Simulation summary

formula  space group  case  functional  remark  result  experiment
Cu2AgSn  P-6m2  -  DFT-PBEsol  -  formation energy 0.18 eV per atom  -
CaGe  Cmcm, #63  -  DFT-PBEsol  -  density 3.897 g/cm³; mean distance to the nearest neighbour 2.823 Å; lattice constant a 4.492 Å; lattice constant b 10.74 Å; lattice constant c 3.980 Å; mean distance from the Ge site to its 2 nearest neighbours 2.573 Å  a = 4.57, b = 10.832, c = 3.998 Å (single crystal, 200 K, single-crystal X-ray diffraction, on the paper's own axes)
Ga2ScYN4  P4mm, #99  with the lattice vectors of YScIn2N4  DFT (r2SCAN)  -  hole mass (harmonic mean over directions) 0.329 m_e  -
GaBP2  P3m1, #156  -  PBE+D3(BJ)+SOC  doubtful: the gap is so narrow that the bands may be inverted  mean electron effective mass 0.32 electron masses  -